compound	symmetry	theory	result	experimental value
Ca2Pd2Ge (calcium palladium germanide)	Fdd2, #43	r2SCAN	electrical resistivity along the a axis at room temperature 61 μΩ·cm; ρb(300 K) 50 μΩ·cm; resistivity ρc at room temperature 250 μΩ·cm	-
kotulskite (PdTe)	P63/mmc	r2SCAN	electrical resistivity along the a axis at room temperature 34 μΩ·cm; resistivity ρc at room temperature 22 μΩ·cm	resistivity 61.7 μΩ cm (NiAs-type hexagonal, single crystal, 300 K, four-probe resistivity)